[DFT-HSE06] zinc-blende MgSe (space group F-43m): calculated energy gap = 3.6 eV [expt.: band gap 4.0 eV (zincblende)]
[DFT-HSE06] Zn3MgSe2Te2 (space group P3m1, #156), P = 4 GPa: calculated energy gap = 1.9 eV
[HISS] GeSnS2Se2 (space group Cm, #8), fixed ZrSnS2Se2 cell: calculated energy gap = 1.3 eV
[DFT-HSE06] GaInZnSe3Te (space group P1, #1): calculated energy gap = 1.9 eV
[DFT-HSE06] CoNiB2 (space group Pmn21): calculated energy gap = 0.0 eV
[DD-r2SCANH] Al5InAs3P3 (space group P3m1, #156), ε_biax = -3% in the (0001) plane, all other strains zero: calculated energy gap = 1.1 eV
[TPSS] TiSrF6 (space group Fm-3m, #225), fixed SrGeF6 cell: calculated energy gap = 5.2 eV
[DFT-HSE06] La2MgCa (space group Pmm2, #25): calculated energy gap = 0.0 eV
[HSE06+D3(BJ)] GaB3N2P2 (space group Imm2, #44): calculated energy gap = 1.8 eV
[DFT-HSE06] AlGa2Sb3 (space group Cmc2_1, #36): calculated energy gap = 1.0 eV
[DFT-HSE06] AgRh2La2 (space group P2/m, #10): calculated energy gap = 0.0 eV
[HISS] ilmenite-type LiNbO3 (space group R-3), +3% shear strain between [1-100] and [11-20]: calculated energy gap = 6.3 eV [expt.: unstrained LiNbO3 (R3c): optical gap 3.78 eV (single crystal, indirect, non-reduced crystal, optical absorption)]
[DFT-HSE06] InS (space group Pnnm, #58), +1% biaxial strain parallel to (100): calculated energy gap = 2.1 eV [expt.: unstrained InS (Pnnm): band gap 1.9 eV (single crystal, 300 K, optical measurements)]
[r2SCAN+D3(BJ)] Zn3CdTe4 (space group Pmm2, #25): calculated energy gap = 1.5 eV
[N12-SX] CsCl-type FeSi: calculated energy gap = 0.0 eV [expt.: FeSi (P213): band gap 0.06 eV (electrical transport)]
[WC] Ga5Co2La (space group Immm, #71): calculated energy gap = 0.0 eV
[sX-LDA] SnBeAs2 (space group I-42d, #122), fixed BeSnP2 cell: calculated energy gap = 0.9 eV
[sX-LDA] cubic FeBaO3, P = 6 GPa: calculated energy gap = 0.0 eV
[DFT-PBEsol] ZnNbHfC (space group P-3m1, #164): calculated energy gap = 0.0 eV
[GW (G0W0 from PBE)] BeLiP (space group P4/nmm, #129), -0.75% uniaxial deformation along [001]: calculated energy gap = 2.0 eV
[B1WC] cubic BP, -2% uniaxial deformation along [110]: calculated energy gap = 1.8 eV [expt.: unstrained BP (F-43m): band gap 2.0 eV (298 K)]
[MS-B86bl] ScIr2Ga (space group Fm-3m): calculated energy gap = 0.0 eV
[DFT-r2SCAN] PtBaO3 (space group P6_3mc, #186): calculated energy gap = 2.4 eV
[DFT-PBEsol] ZnLiFrTeSe (space group C222_1, #20): calculated energy gap = 1.5 eV